Calculated properties

SrZrPd4Al4 (space group No. 99) / MACE-MPA-0 (machine-learned potential) / elastic constant C44 25.33 GPa / ν (Hill average) 0.387 / longitudinal acoustic velocity (polycrystalline average) 4.394 km/s / isotropic aggregate V_S 1.887 km/s / elastic Debye temperature θ_D 239.2 K
NaWO2 (space group R-3m) / DFT (r2SCAN) / N(E) within ~0.2 eV of E_F 0.208 states/eV per atom / ⟨v_F⟩ 7.262 10⁵ m/s
PtCoCu2 (space group No. 160) / EAM (force field) / VRH shear modulus G 45.10 GPa / polycrystalline Young's modulus (Hill) 122.5 GPa / elastic constant C11 226.4 GPa / elastic constant C12 117.8 GPa / elastic constant C13 92.54 GPa / elastic constant C33 239.8 GPa
MgP2SnS6, two-dimensional structure, +1.6% biaxial strain in its plane / DFT (r2SCAN) / m_h* (harmonic average over directions) 0.832 m_0 / strain energy 3.868 meV/atom / mean normal membrane stress (tension positive) 1.131 N/m
barium zinc fluoride (space group No. 36), -0.5% uniaxial strain along [100] / DFT (PBEsol) / static k value 13.3
wurtzite indium monoarsenide, +3% biaxial strain in the (0001) plane / PET-OMAD-S (machine-learned potential) / strain energy 16.14 meV/atom / mean in-plane stress σ_∥ (positive = tensile) 2.958 GPa
rock-salt lanthanum monotelluride (space group No. 225), -0.75% biaxial strain in the (110) plane / DFT (PBEsol) / cell volume per atom 32.4 Å3/atom; vs experiment: unstrained LaTe (Fm-3m): volume = 33.22 Å³/atom (diffraction)
Ga2Al2AsP3 (space group No. 42) / GFN1-xTB (tight binding) / cell volume per atom 22.0 Å3/atom
InGa5N6 (space group No. 8), -1% biaxial strain in the (001) plane / DFT (PBEsol) / cell parameter a 11.84 Å / unit cell dimension b 3.200 Å / c-axis lattice parameter 7.777 Å / ρ 6.394 g/cm3 / ⟨d_NN⟩ 1.950 Å / d_min(N–first shell) 1.910 Å
Pb2ZrSnO6 (space group No. 25) / DFT (PBE) / ρ 8.168 g/cm3 / ⟨d_NN⟩ 2.126 Å / cell parameter a 4.177 Å / unit cell dimension b 5.864 Å / c-axis lattice parameter 5.978 Å / average nearest-neighbor distance at the 6-coordinate Sn site 2.094 Å
Hf5Co9As7 (space group No. 38) / DFT (PBE) / cell parameter a 3.821 Å / unit cell dimension b 25.14 Å / c-axis lattice parameter 6.289 Å
TaVO5 (space group No. 107) / PET-OMAD-S+D3(BJ) (machine-learned potential) / cell volume per atom 16.8 Å3/atom; vs experiment: TaVO5 (Pnma): volume = 16.19 Å³/atom (diffraction)